First-principles data

crystal  space group  system  experiment  method  volume [Å³ per atom]
CuGa(SO4)2  C2/m  -  -  hybrid DFT (HSE06)  13.6
LaSbOSe2  P4/nmm  -  -  optB86b-vdW  24.0
Cu4La3Ge4  Immm  NM calculation  -  DFT (r2SCAN)  19.8
Sr2CdWO6  P21/c  -  -  hybrid DFT (HSE06)  13.6
Pt4Ni3Sc  I4/mmm  -  -  DFT (r2SCAN)  14.0
Cr3GaC2  P63/mmc  -  -  DFT (PBEsol)  10.0
In2Rh2La  P4/nmm  -  -  DFT (r2SCAN)  22.1
Mg7La  Immm  -  -  r2SCAN+rVV10  24.8
NbLaSi  P4/nmm  -  -  DFT (PBEsol)  22.2
Sn4Ca4Ba3  Immm  -  -  r2SCAN+rVV10  36.1
RuAl24B7N32  P1  -  -  DFT (r2SCAN)  9.7
Ti5Te4  I4/m  -  volume = 21.65 Å³/atom (diffraction)  DFT (PBEsol)  20.6
Pr3BiO4Br4  Pmm2  -  -  DFT (r2SCAN)  22.0
Y3C2  P-3m1  -  -  optB86b-vdW  20.5
Ni7Pd  Fm-3m  -  -  DFT (r2SCAN)  11.2
T1-pentamolybdenum trisilicide  -  -  volume = 14.17 Å³/atom (diffraction)  DFT (PBEsol)  14.0